According to SevenNet-l3i5 (machine-learned potential), ScIn2GaO6 (R3) has an incompressibility of 167 GPa.

According to MACE-MPA-0 (machine-learned potential), TiSiO4 (Cmmm) (at 5 GPa) has an incompressibility of 274 GPa.

At the DFT-PBEsol level, ordered Sn0.5Ge0.5 (P-3m1) shows an incompressibility of 49 GPa.

At the PET-MAD-S 1.6 (machine-learned potential) level, LiAsSe2 (Cc) (remark: doubtful: the cell is unstable against strain in DFT) shows an incompressibility of 20 GPa.

According to DFT-PBEsol, BaCaTi2O6 (P4/mmm) has an incompressibility of 182 GPa.

According to DFT-r2SCAN, NiCd3 (Pm-3m) (constrained to the PdCd3 lattice) has an incompressibility of 68 GPa.

At the DFT-PBEsol level, HfSc3N4 (Pm-3m) shows an incompressibility of 239 GPa.

According to PET-OMat-S (machine-learned potential), ordered Ta0.5Nb0.5C (P-6) has an incompressibility of 246 GPa.

At the DFT-PBE level, Cu2InScO4 (P-3m1) shows an incompressibility of 128 GPa.

At the AM05 level, NiSi2 (Fm-3m) shows an incompressibility of 163 GPa.

According to SevenNet-0+D3(BJ) (machine-learned potential), ordered AlAs0.5Sb0.5 (Pmm2) has an incompressibility of 62 GPa.

At the DFT-PBE level, GaN shows an incompressibility of 170 GPa. In experiments on it, the bulk modulus is 187 GPa (wurtzite, high-pressure X-ray diffraction).

At the PET-OMAD-S (machine-learned potential) level, CdTe shows an incompressibility of 41 GPa. Experimentally, it has a bulk modulus of 42 GPa (cubic ZnS type, mean cation polyhedral modulus, equals crystal's by symmetry).

At the DFT-PBE level, HfCu2Al (P4mm) shows an incompressibility of 124 GPa.

At the PET-OMat-S (machine-learned potential) level, Fe6AgSn4 (R-3m) shows an incompressibility of 85 GPa.

At the DFT-PBEsol level, KHfPBr2 (P-6m2) shows an incompressibility of 41 GPa.

At the MACE-MPA-0 (machine-learned potential) level, rock-salt ScN (Fm-3m) shows an incompressibility of 192 GPa. Experiment gives it a bulk modulus of 221 GPa (powder, synchrotron XRD in a diamond anvil cell to 53.9 GPa).

At the SevenNet-0 (machine-learned potential) level, Nb2AgCu3 (P3m1) shows an incompressibility of 113 GPa.

According to GFN1-xTB (tight binding), ordered Sn0.125Si0.875 (Pmm2) has an incompressibility of 83 GPa.

At the DFT-r2SCAN level, Ru (Fm-3m) shows an incompressibility of 332 GPa. Experiment gives Ru (P63/mmc) a bulk modulus of 320.8 GPa (300 K).

According to DFT-PBEsol, In2GeSiO7 (Cm) has an incompressibility of 130 GPa.

According to MACE-MPA-0 (machine-learned potential), Ni4GaAl7 (R3m) has an incompressibility of 106 GPa.

According to PET-OMat-S (machine-learned potential), Co3Ag (P-6m2) has an incompressibility of 151 GPa.

According to DFT-PBEsol, NiCu3Al4 (Pmmm) has an incompressibility of 142 GPa.

According to CHGNet 0.3.0 (machine-learned potential), W (Im-3m) has an incompressibility of 264 GPa. Experiment gives it a bulk modulus of 323.2 GPa (300 K).

According to MACE-MPA-0 (machine-learned potential), ordered Sn0.5Ge0.5O2 (Cmmm) has an incompressibility of 190 GPa.

At the CHGNet 0.3.0 (machine-learned potential) level, MgZn2O3 (P3m1) shows an incompressibility of 113 GPa.

At the DFT-r2SCAN level, Cu2S (Pn-3m) shows an incompressibility of 71 GPa.

At the SevenNet-l3i5 (machine-learned potential) level, EuBi3 (P4/mmm) shows an incompressibility of 46 GPa.

According to DFT-r2SCAN, Pb3Si (P-4m2) has an incompressibility of 36 GPa.

According to PBE+SOC, HfC (Fm-3m) (constrained to the TaC lattice) has an incompressibility of 359 GPa. Experiment gives unstrained HfC (Fm-3m) a bulk modulus of 241 GPa (298 K).

At the SevenNet-l3i5 (machine-learned potential) level, ordered Ge0.125Si0.875C (P3m1) shows an incompressibility of 209 GPa.